At the LAK level, ordered AlAs0.4Sb0.6 in R-3m, No. 166 shows an electronic density of states near the Fermi level (within about 0.2 eV) of 0.396 states/eV per atom.
At the GGA-PBEsol level, ZrVW in P4/nmm, No. 129 (on the lattice of TiVW) shows a ρ_ab (phonon-limited, 300 K) of 26.18 uOhm cm, a phonon-limited electrical resistivity ρ_c at 300 K of 49.04 uOhm cm, a λ_e-ph of 1.029 and an electron mean free path (EMFP) at 300 K of 2.450 nm.
At the MACE-MPA-0 (machine-learned potential) level, Ag2BiGaTe4 in I-4, No. 82 shows an elastic stiffness c11 of 33.60 GPa, an elastic stiffness c12 of 27.87 GPa, an elastic stiffness c13 of 29.09 GPa, an elastic stiffness c33 of 34.94 GPa and an elastic stiffness c44 of -2.84 GPa.
At the PET-OMat-S (machine-learned potential) level, Co2Ir in P-6m2, No. 187 (remark: not the ground state) shows a modulus of rigidity (Hill average) of 112.9 GPa, a polycrystalline Young's modulus (Hill) of 284.2 GPa, an elastic stiffness c11 of 381.4 GPa, an elastic stiffness c12 of 122.2 GPa, an elastic stiffness c13 of 103.6 GPa and an elastic stiffness c33 of 346.0 GPa.
According to optB88-vdW, PSeCl in P21/m, No. 11 (remark: without LO-TO splitting) has a highest optical phonon frequency at Γ of 367 cm^-1.
At the HSE06 hybrid DFT level, Mg2La2Pd in I4/mmm (on the lattice of Mg2Sc2Pd) (remark: without LO-TO splitting) shows a highest optical phonon frequency at Γ of 300 cm^-1.
According to HSE06 hybrid DFT, ZrPt2Ag in I4/mmm, No. 139 has an elastic stiffness c13 of 159.9 GPa, an elastic stiffness c33 of 305.4 GPa, an elastic stiffness c44 of 105.4 GPa, a Hill-averaged Poisson ratio of 0.314, a polycrystalline longitudinal sound velocity of 4.580 km/s and a speed of sound (shear waves, polycrystal) of 2.387 km/s.
According to r2SCAN meta-GGA, Ag2CdSnSTe3 in Cm, No. 8 (-3% uniaxial strain along [010]) has a lowest q = 0 optical phonon frequency ν_opt (minus sign if imaginary) of 27.16 cm^-1.
At the HSE06 hybrid DFT level, CdZnTe2 in Cm shows a computed E_gap of 1.74 eV.
At the DFT-LDA level, 1T-SnSe2 in P-3m1 (+2.25% uniaxial strain along [1-100]) (remark: doubtful: it relaxed to a cell whose proportions differ from the given one's by over 8%) shows a mean atomic volume of 25.0 Å³ per atom. As measured, unstrained SnSe2 (P-3m1) has a volume of 25.73 Å³/atom (diffraction).
At the DFT-LDA level, Ag2Ga2Te3S in C2 (remark: doubtful: the gap is so narrow that the bands may be inverted) shows a conduction-band effective mass of 0.04 m_e.
At the GGA-PBEsol level, NiAs-type IrSn (+1% biaxial strain in the (11-20) plane) shows a lowest q = 0 optical phonon frequency ν_opt (minus sign if imaginary) of 102.3 cm^-1.
According to vdW-DF-C09, PdInSb in Fmmm, No. 69 has an electronic density of states near the Fermi level (within about 0.2 eV) of 0.365 states/eV per atom.
According to WC, wurtzite indium monophosphide has a computed E_gap of 0.61 eV. Experiment gives InP (P63mc) a band gap of 1.42 eV (nanostructure, 300 K, photoluminescence).
At the HISS level, Rb2VF4 in I4/mmm shows a mean atomic volume of 17.3 Å³ per atom.
According to GGA-PBEsol, NiAsSe in Pmn21, No. 31 has a lowest q = 0 optical phonon frequency ν_opt (minus sign if imaginary) of 107.8 cm^-1.
At the PET-MAD-S 1.6 (machine-learned potential) level, W3Mo3Al2C4 in P3m1, No. 156 shows a bulk modulus of 224 GPa.
According to GGA-PBEsol, LuRuIn5 in P4/mmm, No. 123 has an electronic density of states near the Fermi level (within about 0.2 eV) of 0.395 states/eV per atom, a modulus of rigidity (Hill average) of 38.49 GPa, a polycrystalline Young's modulus (Hill) of 100.1 GPa, an elastic stiffness c11 of 142.2 GPa, an elastic stiffness c12 of 40.82 GPa and an elastic stiffness c13 of 65.51 GPa.
According to r2SCAN+D3(BJ), ordered Ta0.75Nb0.25Se2 in R-3m, No. 166 has a mean atomic volume of 22.5 Å³ per atom.
According to optB88-vdW, famatinite Cu3SbS4 in I-42m has a mean atomic volume of 20.6 Å³ per atom. Experiment gives it a volume of 19.55 Å³/atom (diffraction).
At the GGA-PBEsol level, Ti3VCN3 in P4mm, No. 99 shows an elastic stiffness c33 of 645.5 GPa, an elastic stiffness c44 of 178.2 GPa, a Hill-averaged Poisson ratio of 0.223, a polycrystalline longitudinal sound velocity of 10.10 km/s, a speed of sound (shear waves, polycrystal) of 6.029 km/s and a Θ_D (elastic) of 947.8 K.
At the PBEsol+DMFT level, LaTaNbIr2 in I-4m2 shows a largest local d moment surviving at long times in the paramagnet of 0.075 μB, a maximum equal-time d-shell moment of 1.717 μB and a quasiparticle mass renormalization of 1.024.
According to mBEEF, In3CuCl4 in I-42m, No. 121 has a mean atomic volume of 36.8 Å³ per atom.
At the optB88-vdW level, TiNb5Al2C4 in P3m1, No. 156 shows an electronic density of states near the Fermi level (within about 0.4 eV) of 0.328 states/eV per atom.
At the AM05 level, alpha-Ti in P63/mmc (+2.4% biaxial strain in the (10-10) plane, other dimensions held) (remark: without LO-TO splitting) shows a highest optical phonon frequency at Γ of 153 cm^-1.
At the GFN1-xTB (tight binding) level, w-BN in P63mc (-2.4% uniaxial strain along [11-20]) shows a mean atomic volume of 5.8 Å³ per atom. As measured, unstrained BN (F-43m) has a volume of 5.91 Å³/atom (diffraction).
At the HSE06 hybrid DFT level, Si3Sb4 in P63/m, No. 176 (remark: without LO-TO splitting) shows a highest optical phonon frequency at Γ of 357 cm^-1.
According to GGA-PBEsol, Sr3BN3 in P4/mmm has a lowest q = 0 optical phonon frequency ν_opt (minus sign if imaginary) of 69.69 cm^-1, an average lattice thermal conductivity at 300 K of 4.612 W/m·K, a κ_L perpendicular to c at 300 K of 5.360 W/m·K and an average lattice thermal conductivity of the isotopically pure crystal at 300 K of 4.628 W/m·K.
According to GGA-PBEsol, KSnP in R3m, No. 160 has a computed lowest direct band-gap energy E_dir of 0.963 eV.
According to HSE06 hybrid DFT, Ta4NbV2 in Cmmm, No. 65 has a bulk modulus of 206 GPa.
According to r2SCAN+D4, cubic perovskite strontium metasilicate (at 15 GPa) has a computed E_gap of 4.78 eV.
According to PET-MAD-S 1.6 (machine-learned potential), CaThF6 in Fm-3m, No. 225 has a mean atomic volume of 22.5 Å³ per atom.